DFT results

Ga6Ba7C36 (P-62m) by DFT (r2SCAN) => computed energy band gap 0.00 eV
Al5Ti2Ge (Cmmm) by r2SCAN with the RPA's correction => average vacancy-set energy with RPA correction 1.58 eV
Re3ZrN6 (P6_3/mcm), neutral V_N, N-rich by DFT (r2SCAN) => E_form 0.04 eV
GaCu3Ca4 (Amm2) by DFT (r2SCAN) => bulk elastic modulus 39 GPa
SrSbO3 (P2_1/c) by DFT (r2SCAN) => volumetric mass density 5.97 g/cc, E_compound − E_competing phases 128 meV/atom, cohesive energy of the solid 4.77 eV/atom
CdLi2GeSe2S2 (Pmn2_1) by HSE06+D3 => computed smallest direct gap 3.15 eV, computed band gap including spin-orbit coupling 3.08 eV, volumetric mass density 4.02 g/cc, E_compound − E_competing phases -5 meV/atom
Nb3KCl8 (P3m1) by r2SCAN+rVV10 => computed energy band gap 1.05 eV
W3CaLi4O12 (P2/c) by DFT (PBEsol) => E_f -2.39 eV/atom
Pt2BiP7F24 (R3m), (02-21)-oriented surface by r2SCAN+rVV10 => surface energy σ 0.13 J m-2
AgMo3O10 (P2/c), (010) surface, on: anion by r2SCAN+U => E_ads(H) on an anion -1.76 eV
Mg2Sn3O8 (R-3m) by DFT (r2SCAN) => net magnetic moment μ 0.00 μB per atom
1T-silicon ditelluride, scheme: MBD-FI, parts: layers by HSE06+TS (on r2SCAN+rVV10's structures) => exfoliation energy from HSE06 with the Tkatchenko–Scheffler correction 18.7 meV/Å^2
Ta2Hf7N9 (Fm-3m), neutral V_N, N-rich by DFT (r2SCAN) => E_form -0.59 eV
Ga2Fe4Ca (P4_2/mnm) by DFT (r2SCAN) => volumetric mass density 6.12 g/cc, E_compound − E_competing phases 201 meV/atom, cohesive energy of the solid 3.83 eV/atom, density of states at the Fermi level 0.49 per eV per atom
Pb2CaO3 (Pnma) by hybrid DFT (HSE06) => computed smallest direct gap 2.67 eV
Ca3Ir2 (R-3), compare: mixture by DFT (LDA) => V_0 (LDA) 22.54 Å³/atom, energy of formation ΔE_f (DFT-LDA) -0.212 eV/atom, highest LDA on-site magnetic moment 0.00 μ_B
Ir2BaP2 (I4/mmm), (105)-oriented surface by r2SCAN+rVV10 => surface energy σ 1.07 J m-2
AlAu (P2_1/c), (001)-oriented surface by DFT (r2SCAN) => electron work function 4.49 eV
FeTcTi2 (P4/mmm) by DFT (r2SCAN) => cell volume per atom 14.2 Å³/atom
NaTi7V7O28S (P1) by r2SCAN+U => volumetric mass density 3.87 g/cc, E_compound − E_competing phases 102 meV/atom
Sc3Mn18Sn19 (C2/m), (001) surface by PET-MAD, on structures that it relaxed and DFT didn't (remark: on the second side of (001), next to Mn and Sn) => MLIP energy of adjacent coadsorbed H2 fragments (MLIP-relaxed structures) -0.94 eV
LuGe (lutetium monogermanide) (P-62m) by DFT (r2SCAN) => volumetric mass density 8.81 g/cc, E_compound − E_competing phases 28 meV/atom, cohesive energy of the solid 4.95 eV/atom, density of states at the Fermi level 0.24 per eV per atom
ScGa3O6 (Pna21) by DFT (r2SCAN) => E_f -2.51 eV/atom
Y5Ge4Se14 (C2/m), (001) surface by DFT (r2SCAN) => surface energy σ 0.03 J m-2
MnGe2O6 (P42/mnm), (211) surface by r2SCAN+U => surface energy σ 1.41 J m-2
BPS4 (boron thiophosphate) (I-4) by r2SCAN+rVV10 => computed energy band gap 2.72 eV; vs experimental value: BPS4 (alloy, Ibam): band gap 3.3 eV (UV-vis-NIR spectroscopy)
Au2Ac (P6/mmm) by r2SCAN+rVV10 => E_f -0.89 eV/atom
YNdBI2Br6 (C2) by DFT (r2SCAN) => volumetric mass density 3.50 g/cc, E_compound − E_competing phases 45 meV/atom
Al3Pt2 (P-3m1), (10-10)-oriented surface by DFT (r2SCAN) => surface energy σ 1.62 J m-2
Ag2Pt7U (C2/m) by DFT (r2SCAN) => volumetric mass density 18.21 g/cc, E_compound − E_competing phases 25 meV/atom, cohesive energy of the solid 5.49 eV/atom, density of states at the Fermi level 0.53 per eV per atom
Mo2ZrC2 (R-3m), (01-15)-oriented surface by learned potential, on a structure that it relaxed and DFT didn't => CO adsorption energy from a machine learning potential (structure relaxed with that potential, not DFT) -1.28 eV
MoTa12O33 (C2), (10-1)-oriented surface by DFT (r2SCAN) => ionization potential (IP) 5.57 eV